According to r2SCAN, RuNb$_2$Ta$_2$ (space group #166) (nonmagnetic calculation) has a density ρ of 12.68 g/cm³, a cohesive energy (E$_{coh}$) of 7.19 eV atom⁻¹ and a density of states at the Fermi level of 0.519 per eV per atom.

At the r2SCAN level, neutral V$_\text{O}$ in double perovskite ReZnBa$_2$O$_6$ (O-rich limit) shows a formation energy of 4.84 eV.

At the r2SCAN level, ZnCaOS (space group #186) shows a G of 38 GPa and a modulus of elasticity of 98 GPa.

At the PBEsol level, Sc5N4 (space group C2/m) shows a formation energy per atom of -1.88 eV atom⁻¹.

At the r2SCAN level, the (100) surface plane of Be$_5$Co$_3$ (space group #65) (nonmagnetic calculation) shows a work function φ of 4.59 eV.

According to r2SCAN, Bi$_2$Y$_4$O (space group #139) has a calculated electronic band gap of 0.00 eV.

At the r2SCAN level, the (10$\bar{1}$0) surface plane of MAX-phase GaTi$_2$C (remark: on (10−10), with the saddle 0.54 eV below the gas) shows a ΔE‡_diss from H$_2$O(g) (r²SCAN) of 0.00 eV.

At the r2SCAN level, Al$_2$Nb$_4$C (space group #227) shows a net magnetization of 0.00 μ_B/atom.

At the r2SCAN+rVV10 level, NaP$_5$ (space group #62) shows a mean atomic volume of 20.6 Å3/atom.

At the r2SCAN level, BeZn$_2$O$_3$ (space group #9) shows a calculated direct gap E$_g$^dir of 2.43 eV.

At the r2SCAN level, CoCuLi$_2$O$_4$ (space group #10) shows a density ρ of 5.04 g/cm³, an energy above the convex hull of competing phases of 12 meV atom⁻¹ and a cohesive energy (E$_{coh}$) of 4.40 eV atom⁻¹.

According to r2SCAN+rVV10, Bi$_4$TeS$_5$ (space group #11) has a mean atomic volume of 27.5 Å3/atom.

According to r2SCAN, Sn$_3$Zr$_5$O (space group #193) has a formation energy per atom of -1.14 eV atom⁻¹.

According to the study of doping limits (r2SCAN+rVV10, against HSE06's band edges), GaInCu$_2$Te$_4$ (space group #82) has an upper limit of the Fermi level under n-type doping, measured down from the CBM of 0.59 eV, a p-type Fermi-level pinning energy above the valence-band maximum of -0.34 eV and a doping limit (lesser of n-type and p-type) of -0.34 eV.

At the r2SCAN+U+rVV10 level, VCrO$_3$ (space group #161) shows a G of 106 GPa and a modulus of elasticity of 276 GPa.

At the r2SCAN level, the (11$\bar{2}$2) surface plane of Ga$_3$Ti$_5$O (space group #193) shows a r2SCAN-calculated fluorine adsorption energy ΔE_F of -2.638 eV.

According to r2SCAN+rVV10, Ag8CrSn3Te4S8 (space group Fmm2) has a G of 11 GPa and a modulus of elasticity of 31 GPa.

At the G₀W₀@r2SCAN (with r2SCAN's spin-orbit coupling added) level, TaAgCs$_2$S$_4$ (space group #70) shows a calculated spin-orbit-corrected G0W0 minimum direct gap of 4.39 eV and a lowest direct bandgap relative to the fundamental bandgap (one-shot GW with spin-orbit interaction) of 0.21 eV.

At the r2SCAN level, NbRu (space group Immm) (no spin) shows a mean atomic volume of 15.8 Å3/atom. In the lab, NbRu (P4/mmm) shows a volume of 15.21 Å³/atom (diffraction).

According to r2SCAN, AlPtSc (space group #62) has a G of 36 GPa and a modulus of elasticity of 100 GPa.

At the r2SCAN level, K$_2$GeTe$_4$ (space group #14) shows a formation energy per atom of -0.67 eV atom⁻¹.

At the r2SCAN+rVV10 level, a neutral Ag vacancy in KAgSe (space group P4/nmm) shows a M$_{tot}$(with vacancy) − M$_{tot}$(pristine) of 0.00 μB.

According to r2SCAN+rVV10, the (001) surface of Dy3Sb2Te (space group Immm) has a specific surface energy of 0.98 J/m².

At the an optimally tuned hybrid (PBE-based) level, Sn$_4$Na$_2$O$_9$ (space group #165) shows a tuned fraction of short-range exact exchange of 26.8 % and a spread of the Wannier function used for tuning of 0.95 Å².